Simulation summary

| Crystal | Space group | Case | Theory | Result | lab value |
|---|---|---|---|---|---|
| zinc-blende CuCl | - | - | rSCAN | bulk modulus K 58 GPa | bulk modulus = 40 GPa (cubic ZnS type, mean cation polyhedral modulus, equals crystal's by symmetry) |
| B1 KCl | - | - | PBE+D3(BJ) | computed E_gap 5.27 eV | band gap = 8.5 eV |
| AgCuAl2 | Cm, No. 8 | - | PET-OMat-S (machine-learned potential) | volume per atom 15.3 A^3/atom | - |
| HfTiN2 | Pmmn, No. 59 | (001)-plane biaxial strain: +1.5% | PBEsol | distance from Ti to its farthest first-shell neighbor 2.219 Å; lattice strain perpendicular to the (001) planes -0.987 % | - |